When monoclinic Au2Ag4Pd3Mn2 [C2/m, #12] (no spin) is calculated with HSE06 (remark: doubtful: it relaxed to a cell whose proportions differ from the given one's by over 8%), the V/N is 16.1 Å³ per atom.

When orthorhombic AlZn5Ag2 [Pbam, #55] (+2% biaxial strain in the (010) plane) is calculated with r2SCAN, the V/N is 15.5 Å³ per atom.

When unstrained Ni3Ta (Pmmn) is measured, the volume is 12.22 Å³/atom (diffraction). When δ-Ni3Ta (+2% uniaxial strain along [100]) is calculated with PBEsol, the V/N is 12.0 Å³ per atom.

When orthorhombic ordered ScTe0.75Se0.25 [Cmmm, #65] (+1.2% uniaxial strain along [100]) is calculated with PBEsol, the V/N is 23.3 Å³ per atom.

We ran HSE06+D3 on hexagonal MoW2Se6 [P-6m2, #187] (+0.75% biaxial strain in the (0001) plane) and found that its V/N is 21.0 Å³ per atom.

We ran r2SCAN on tetragonal ordered Cs1.5Na0.5S [P-4m2, #115] and found that its V/N is 40.9 Å³ per atom.

We ran N12 on tetragonal Sr2SiPtO6 [I4/m, #87] and found that its V/N is 10.9 Å³ per atom.

In the lab, C8H4N2S2 (P21/c) at ambient pressure shows a volume of 11.69 Å³/atom (153 K, diffraction). We ran HSE06+D3 on monoclinic C8H4N2S2 [P21/c, #14] (at 1.5 GPa) and found that its V/N is 10.9 Å³ per atom.